Calculated properties

At the r²SCAN level, RbBa₃As₂H (Imm2) shows a volume of 32.8 Å³/atom.
At the r²SCAN level, Li3Co2Ge2 (R-3m) shows a volume of 12.8 Å³/atom.
At the r²SCAN+rVV10 level, Cd₂AlCl₅ (I222) shows a volume of 31.0 Å³/atom.
At the r²SCAN+rVV10 level, BI3 (P63/m) shows a volume of 38.0 Å³/atom. In the lab, it shows a volume of 38.96 Å³/atom (diffraction).